Computed values

Task: estimate the PET-OMAD-S (machine-learned potential) result for CdHgZnSe3 (space group Cm).
Answer: mean atomic volume 26.2 Å^3/atom

Experiment gives unstrained HgSe (F-43m) a volume of 27.98 Å³/atom (diffraction).
Q: What does DFT (PBEsol) give for cinnabar-type HgSe (+1.5% (10-10) biaxial strain)?
A: The mean atomic volume is 25.8 Å^3/atom.

Measurements on unstrained Ta (Im-3m) find a volume of 18.01 Å³/atom (diffraction).
Q: What does SevenNet-l3i5 (machine-learned potential) give for alpha-Ta (+2.4% uniaxial strain parallel to [110])?
A: The mean atomic volume is 18.4 Å^3/atom.

Q: What does revPBE give for Ga2Al2SnO8 (space group C2/m, no. 12) (+1% uniaxial strain parallel to [001])?
A: The mean atomic volume is 11.7 Å^3/atom.

Task: estimate the PBE+D3(BJ) result for In2GaAl2As5 (space group R3m, no. 160).
Answer: mean atomic volume 25.1 Å^3/atom

Q: What does PET-MAD-S 1.6 (machine-learned potential) give for CuInSn2P4 (space group I-4, no. 82) (+2.4% uniaxial strain parallel to [001])?
A: The mean atomic volume is 23.6 Å^3/atom.

Task: estimate the PBE+D3(BJ) result for InAl3As4 (space group Pm, no. 6).
Answer: mean atomic volume 24.1 Å^3/atom

Task: estimate the GFN1-xTB (tight binding) result for zinc-blende AlP (space group F-43m).
Answer: mean atomic volume 21.5 Å^3/atom

Task: estimate the DFT (PBE) result for InGaAl2N4 (space group Pm, no. 6).
Answer: mean atomic volume 12.1 Å^3/atom

Q: What does r2SCAN meta-GGA give for β1-Cu3Al (space group Fm-3m)?
A: The mean atomic volume is 12.1 Å^3/atom.

In experiments on LiBr (Fm-3m), the volume is 20.81 Å³/atom (diffraction).
Q: What does DFT (PBEsol) give for B1 LiBr?
A: The mean atomic volume is 19.8 Å^3/atom.

Q: What does DFT (PBE) give for MgCdTe2 (space group R3m)?
A: The mean atomic volume is 35.3 Å^3/atom.